rev-vdW-DF2 gives trigonal GeY2Sb2Te7 [P3m1, no. 156] (biaxially strained by +3% in the (0001) plane) a theoretical energy band gap of 0.38 eV. HSE03 predicts that tetragonal ordered Hf0.5Zr0.25Ti0.25S2 [P-42m, no. 111] has a theoretical energy band gap of 1.33 eV. r²SCAN predicts that monoclinic lanthanum lead tantalum oxide LaPb2TaO6 [C2/m, no. 12] (+2.4% biaxial strain in (001), no Poisson relaxation) has a theoretical energy band gap of 2.45 eV. PW91 predicts that kagome FeSn [P6/mmm, no. 191] (remark: not the ground state) has a theoretical energy band gap of 0.00 eV. Experimentally, it has a band gap of 0 eV (metallic, no gap). GW (G₀W₀@PBE) predicts that trigonal scandium yttrium nitride ScYN2 [P3m1, no. 156] has a theoretical energy band gap of 2.17 eV. GW (G₀W₀@PBE) gives fluorite-type BaF2 a theoretical energy band gap of 9.63 eV. As measured, BaF2 (Fm-3m) has a band gap of 11.0 eV (cubic fluorite). WC predicts that rhombohedral InBP2 [R3m, no. 160] has a theoretical energy band gap of 0.00 eV. HSE06 gives TiSn2SiO8 [P-1] (on the lattice of TiSn2GeO8) a theoretical energy band gap of 3.39 eV.